Simulation summary

Crystal	Space group	System	Method	Volume [Å³/atom]	measured
ordered Ga0.5Al0.5N	P3m1, No. 156	-	SevenNet-l3i5 (machine-learned potential)	11.2	-
ScMg2TaO6	Fm-3m	-	MACE-MPA-0 (machine-learned potential)	13.0	-
MgCo6P4	P-6m2	-	DFT-PBE	11.4	volume = 11.62 Å³/atom (diffraction)
cubic PbHfO3	Pm-3m, No. 221	pressure: 6 GPa	DFT-PBE	13.8	PbHfO3 (Pbam) at ambient pressure: volume = 14.12 Å³/atom (diffraction)
Hf2ZrMoN4	P3m1	-	DFT-PBEsol	11.4	-
Zr2AlN	P63/mmc	+0.8% biaxial strain in the (0001) plane	DFT-PBE	16.8	-
Cu2 Ni1	Fm-3m, No. 225	-	DFT-PBEsol	13.0	-
ordered Hg0.2Cd0.4Zn0.4S	R3m, No. 160	+3% (0001) biaxial strain	CHGNet 0.3.0 (machine-learned potential)	24.4	-